Computed values

PBE gives Y2GeSiO7 (Cm) (remark: doubtful) a hole effective mass (harmonic mean over directions) of 3.095 m0.
rigid-ion Morse (force field) gives GeSi₃O₈ (Cmmm, No. 65) (under biaxial strain of +1.6% in the (001) plane, other dimensions fixed) a strain energy per atom of 7.685 meV per atom and a direction-averaged in-plane stress σip (positive for tension) of 8.420 GPa.
PBE+D3(BJ) gives CdHgPCl (Pmm2, No. 25) (remark: doubtful) a hole effective mass (harmonic mean over directions) of 0.477 m0.
PET-OMat-S (machine-learned potential) predicts that Pb2GeSi5 (Cmm2) (+1.6% uniaxial strain along [001]) has a strain energy per atom of 0.921 meV per atom and a uniaxial stress σ (positive in tension) of 0.813 GPa.
PBE predicts that Mg₃ZnO₄ (Cmmm, No. 65) (+1.5% [100] uniaxial strain) has a cell volume per atom of 9.8 A^3/atom.
As measured, BiNbO4 (P-1) at ambient pressure has a volume of 13.55 Å³/atom (diffraction). PBEsol+SOC gives BiNbO₄ (Cmmm, No. 65) (at a pressure of 8 GPa) a cell volume per atom of 13.4 A^3/atom.
Experimentally, unstrained MgO (rocksalt, Fm-3m) has a highest zone-centre phonon of 401 cm⁻¹ (powder, IR absorption). rigid-ion Morse (force field) gives wurtzite MgO (P6₃mc, No. 186) (under biaxial strain of -1.5% in the (112̄0) plane) (remark: without LO-TO splitting) a maximum zone-center phonon frequency (no LO-TO splitting) of 613 1/cm.
r²SCAN predicts that Nb3Te4 (P63/m) has a density of electronic states g(E) within roughly 0.4 eV on either side of the Fermi level of 0.417 states/eV per atom, a Hill shear modulus of 38.26 GPa, a VRH-averaged elastic modulus E of 95.05 GPa, an elastic tensor component C11 of 91.12 GPa, an elastic tensor component C12 of 32.06 GPa and an elastic tensor component C13 of 47.89 GPa.
PET-OMat-S (machine-learned potential) predicts that 3C-SiC (F-43m) (+3% biaxial strain in the (001) plane, other dimensions held) has a lowest zone-center optical phonon frequency (negative if imaginary) of 722.8 1/cm.
PBE+U predicts that V₂Mn₉FeO₁₆ (C2/m, No. 12) has a cell volume per atom of 12.1 A^3/atom.
PET-OMat-S (machine-learned potential) predicts that FeHf2NbO8 (Cmm2) has an incompressibility of 195 GPa.
MACE-MPA-0 (machine-learned potential) gives Hf₂VRu (P4/mmm, No. 123) an elastic tensor component C44 of 52.76 GPa, a νH of 0.306, a longitudinal sound speed in the polycrystalline material of 4.379 km/s, a transverse acoustic velocity vT in polycrystalline form of 2.316 km/s and a ΘD (elastic) of 296.3 K.
In experiments on Si0.5Ge0.5 (diamond-type random alloy, Fd-3m), the highest zone-centre phonon is 490 cm⁻¹ (film, 300 K, Raman scattering). PET-OMAD-S (machine-learned potential) gives SiGe (P3m1, No. 156) (at a pressure of 1 GPa) (remark: without LO-TO splitting) a maximum zone-center phonon frequency (no LO-TO splitting) of 481 1/cm.
PET-OMat-S (machine-learned potential) predicts that PbVN₂ (R3̄m, No. 166) (at a pressure of 4 GPa) has a cell volume per atom of 12.6 A^3/atom.
PBEsol gives WMoN₂ (P6₃/mmc, No. 194) (+0.75% [0001] uniaxial strain) a mean transverse normal strain of -0.192 %.
PBEsol predicts that CoPt₂Si₆ (I4/mmm, No. 139) has a density of electronic states g(E) within roughly 0.2 eV on either side of the Fermi level of 0.166 states/eV per atom.
PBE predicts that W₃Mo₅N₈ (Cm, No. 8) (under biaxial strain of -2% in the (001) plane) has a density of electronic states g(E) within roughly 0.4 eV on either side of the Fermi level of 0.412 states/eV per atom.
MACE-MPA-0 (machine-learned potential) gives YAlO3 (R32) (+2.4% uniaxial strain along [1-100]) a lowest zone-center optical phonon frequency (negative if imaginary) of 123.7 1/cm.
In the lab, unstrained Mn3ZnN (Pm-3m) shows a volume of 11.88 Å³/atom (diffraction). PET-OMat-S (machine-learned potential) predicts that Mn₃ZnN (Pm3̄m, No. 221) (under biaxial strain of -1% in the (001) plane) has a cell volume per atom of 10.8 A^3/atom.
PBEsol gives Mg₃ZnF₈ (Pmmm, No. 47) a calculated band gap of 5.30 eV.
Experiment gives BiSbSe2Te (alloy, R-3m) a bulk modulus of 46.5 GPa (high-pressure X-ray diffraction). PBE+D3(BJ) gives BiSbSe2Te (R3m) an incompressibility of 40 GPa.
PET-OMat-S (machine-learned potential) gives Pb₃Cd₃S₂Se₄ (P4mm, No. 99) (under biaxial strain of +1.6% in the (110) plane) a cell volume per atom of 26.9 A^3/atom.
PBEsol predicts that PbSn (P4/mmm, No. 123) (remark: doubtful) has a density of electronic states g(E) within roughly 0.2 eV on either side of the Fermi level of 0.589 states/eV per atom and an average band velocity magnitude at EF of 12.03 10⁵ m/s.
As measured, unstrained WSe2 (P63/mmc) has a band gap of 1.25 eV (an indirect gap, at an unstated temperature). PBE0@PBE predicts that WSe₂ (P6₃/mmc, No. 194) (in the unit cell of WS₂) has a calculated band gap of 1.65 eV.
Experiment gives Si (P63/mmc) a highest zone-centre phonon of 516 cm⁻¹ (4-layer polytype, powder, Raman at room temperature). LDA gives hexagonal diamond Si (P6₃/mmc, No. 194) (remark: without LO-TO splitting) a maximum zone-center phonon frequency (no LO-TO splitting) of 508 1/cm.
PBEsol predicts that Cu₂InAlO₄ (P3̄m1, No. 164) has a lowest zone-center optical phonon frequency (negative if imaginary) of 46.75 1/cm.
Experiment gives Cr2N (P-31m) a volume of 9.97 Å³/atom (diffraction). PBEsol predicts that hexagonal Cr₂N has a cell volume per atom of 9.3 A^3/atom.
PBE predicts that Pb₄TeSe₃ (Pm3̄m, No. 221) (-3.6% [111] uniaxial strain) has a lowest zone-center optical phonon frequency (negative if imaginary) of -31.28 1/cm.
As measured, NaVSe2 (R-3m) has a = 3.735, c = 20.639 Å (type II, NaCrS2 type, 300 K, X-ray diffraction) and a density of 4.63 g/cm³ (type II, NaCrS2 type, 300 K, X-ray density, X-ray diffraction). PBE gives NaVSe₂ (R3̄m, No. 166) a unit-cell parameter a of 3.774 Å, a cell length c of 20.64 Å, a theoretical density of 4.538 g cm⁻³ and an average distance from each atom to its closest neighbor of 2.690 Å.
PBE gives Sc4AlN5 (R-3m) a theoretical density of 4.223 g cm⁻³, an average distance from each atom to its closest neighbor of 2.207 Å, a unit-cell parameter a of 3.139 Å, a cell length c of 38.27 Å and an average Al-site bond length (6 nearest neighbors) of 2.138 Å.
PBEsol gives Ca4P2O (I4/mmm) (remark: without LO-TO splitting) a maximum zone-center phonon frequency (no LO-TO splitting) of 459 1/cm.
PBE gives MoNbRu₂ (I4/mmm, No. 139) (+3.6% shear deformation between [001] and [110]) an average distance from each atom to its closest neighbor of 2.724 Å, a min. Mo–1NN distance of 2.723 Å and a first-shell Mo bond distance (max.) of 2.861 Å.